DFT results

tausonite (strontium titanate) (at 4.5 GPa) was studied in GGA-PBE, where its electron band mass equals 0.55 m0. In the lab, SrTiO3 (Pm-3m) shows an electron mass of 1.5 mₑ (a cyclotron mass, at a low temperature, by quantum oscillations, on electron-doped single crystals).